Calculated properties

r²SCAN+D3(BJ) run on Zr2VS2Se4 (P3m1, #156) finished: volume per atom = 22.9 A^3/atom
HSE06 hybrid DFT run on aluminium nitride (AlN) (P4_2/mnm, #136), -3% uniaxial strain along [110] finished: calculated VBM–CBM gap = 5.26 eV; vs measured: unstrained AlN (phase not stated): band gap 6.2 eV (298 K, second group's measurement, ±0.1 eV, optical absorption)
r2SCAN meta-GGA run on Ba2CrSbO6 (Fm-3m, #225) finished: maximum local spin moment = 2.579 μB
DFT (PBEsol) run on Heusler ZrCu2In, at 4 GPa finished: volume per atom = 15.5 A^3/atom; vs measured: ZrCu2In (Fm-3m) at ambient pressure: volume 16.15 Å³/atom (diffraction)
PET-OMat-S (machine-learned potential) run on Ta5Ru (C2/m, #12) finished: bulk elastic modulus = 212 GPa
DFT (PBEsol) run on MgCu2SiS4 (Pmn2_1, #31), -2.4% biaxial strain in the (010) plane finished: calculated VBM–CBM gap = 1.85 eV; vs measured: unstrained MgCu2SiS4 (orthorhombic, Pmn21): band gap 3.2 eV
DFT (PBEsol) run on PbGaAlO4 (P4/nbm, #125) finished: volume per atom = 14.5 A^3/atom
DFT (PBEsol) run on Ca2AuGa (Fm-3m) finished: density of states N(E) averaged over approximately EF ± 0.2 eV = 0.534 states/eV per atom, mean Fermi speed = 7.796 10⁵ m/s, VRH shear modulus G = 23.94 GPa, VRH Young's modulus = 61.96 GPa, single-crystal elastic constant C11 = 66.08 GPa, single-crystal elastic constant C12 = 42.15 GPa
r²SCAN+D3(BJ) run on TaTiHf4Si4 (P4/m) finished: volume per atom = 16.9 A^3/atom
PET-OMAD-S (machine-learned potential) run on CuIn2 (Fm-3m, #225) finished: volume per atom = 20.3 A^3/atom
DFT-LDA run on fluorite calcium difluoride, +3% biaxial strain in the (110) plane finished: calculated smallest direct gap = 6.964 eV; vs measured: unstrained CaF2 (Fm-3m): smallest direct gap 12.1 eV (far-UV reflectance)
r2SCAN meta-GGA run on strontium pernitride (SrN2) (C2/c, #15) finished: frequency of the lowest Γ-point optical mode (negative values denote imaginary frequencies) = 116.1 cm⁻¹